zirconium (space group Fm-3m) by DFT (LDA) → average volume per atom 21.6 Å³ per atom; vs experiment: Zr (Im-3m): volume = 23.72 Å³/atom (diffraction)
grattarolaite (Fe3O7P), -2.4% (0001) biaxial strain by DFT-PBE (remark: not the ground state) → average volume per atom 12.0 Å³ per atom; vs experiment: unstrained Fe3O7P (R3m): volume = 11.54 Å³/atom (diffraction)
Ag2SnZn (space group Fm-3m) by DFT-PBEsol → average volume per atom 18.2 Å³ per atom
Mg3SSe5Zn3 (space group P3m1) by hybrid DFT (HSE06) → computed minimum vertical band gap 2.911 eV
HfO8Ti2Zr (space group Cmm2), uniaxial [100] strain of -1% by AM05 (remark: doubtful: the result may have an error that comes from the set-up or the analysis) → electron effective mass 1.95 m_e
FeZn13 (space group C2/m) by DFT-PBEsol → minimum first-shell coordination distance d_min of Zn 2.491 Å, maximum distance from Zn to its first-shell neighbors 3.102 Å
BaSrRu2O6 (space group Imm2) by TPSS → DOS within ~0.2 eV of E_F 0.297 states/eV per atom, spin polarization ratio near the Fermi energy -70.54 %, largest atomic spin magnetic moment 1.364 μ_B
B8Co3Dy7 (space group P6/mmm) by DFT-PBE → ΔH_f -0.23 eV/atom
L12 Cu3Pd (space group Pm-3m), -1% (001) biaxial strain by DFT-PBEsol → lowest optical phonon frequency at Γ (imaginary shown as negative) 151.7 cm-1
alpha-NaH2N (space group Fddd) by PBEsol+D3(BJ) → average volume per atom 10.0 Å³ per atom; vs experiment: volume = 11.79 Å³/atom (diffraction)
Al2HfO6Pb (space group P4/mmm) by LAK → average volume per atom 10.3 Å³ per atom
rock-salt SrTe (space group Fm-3m), -1.6% biaxial strain in the (001) plane by DFT-PBE (remark: without LO-TO splitting) → highest-frequency Γ mode without LO–TO splitting 125 cm-1
hexagonal diamond Sn (space group P63/mmc) by DFT-PBEsol → density ρ 5.695 g/cc, average nearest-neighbor distance ⟨d_NN⟩ 2.819 Å, unit cell dimension a 4.600 Å, c-axis lattice parameter 7.555 Å, mean distance between the tin site and the 4 closest atoms 2.822 Å; vs experiment: Sn (white (β), I41/amd): density = 7.28 g/cm³ (298 K)
MgO2Sn (space group P21/m), (001)-plane biaxial strain: -1.5%, cell clamped out of plane by DFT-PBEsol → average nearest-neighbor distance ⟨d_NN⟩ 2.025 Å, minimum first-shell coordination distance d_min of Sn 2.127 Å, maximum distance from Sn to its first-shell neighbors 2.258 Å
B2NP (space group P-6m2) by rev-vdW-DF2 → electron effective mass 0.29 m_e
MoSe4W (space group P-6m2), (0001)-plane biaxial strain: +1.6%, cell clamped out of plane by GW (G0W0 from LDA) → computed energy gap 1.23 eV; vs experiment: Mo0.5W0.5Se2 (monolayer, P63/mmc): optical gap = 1.57 eV (monolayer, 300 K, photoluminescence)
half-Heusler GePtTi by hybrid DFT (HSE06) → computed minimum vertical band gap 2.608 eV
InLu2N4Sc (space group I-4m2) by DFT-PBEsol → computed energy gap 0.54 eV
Ti2TaW3 (space group P3m1) by rVV10 → average volume per atom 16.7 Å³ per atom
Al2AsP (space group R3m) by DFT-PBE → computed minimum vertical band gap 2.105 eV
Cl2HfP2Pt (space group P2/m) by MACE-MPA-0 (machine-learned potential) → lowest optical phonon frequency at Γ (imaginary shown as negative) -172.1 cm-1
MoN (space group P63mc) by DFT-PBEsol → average volume per atom 11.6 Å³ per atom
S5Se3Sn3Ti (space group P3m1), uniaxial [1-100] strain of +2.4% by PBE+D3(BJ) → average volume per atom 22.9 Å³ per atom
Mo4S3Se4Te (space group Cm), uniaxial [010] strain of +1.6% by PET-MAD-S 1.6+D3(BJ) (machine-learned potential) → average volume per atom 20.4 Å³ per atom